Simulation summary

Crystal; Symmetry; Theory; Result; measured
RaMn2N2; I4/mmm; HSE; calculated E_gap 1.60 eV; -
Co2InAlO6; R3; r2SCAN+U; calculated direct band gap 2.27 eV; -
Cu2Ge2O5; R-3m; r²SCAN; E_form -1.01 eV/atom; -
LaSi; Cmcm; the learned potential PET-MAD, at its own relaxed structure and not DFT's; "volume V after geometry optimisation with a machine-learned force field 25.49 Å³ per atom; formation energy from a machine learning potential at its own optimized geometries -0.801 eV/atom; MLIP energy above competing phases (MLIP-relaxed structures) 13 meV per atom"; LaSi (Pnma): volume 25.16 Å³/atom (diffraction), formation enthalpy -130 kJ/mol (298 K)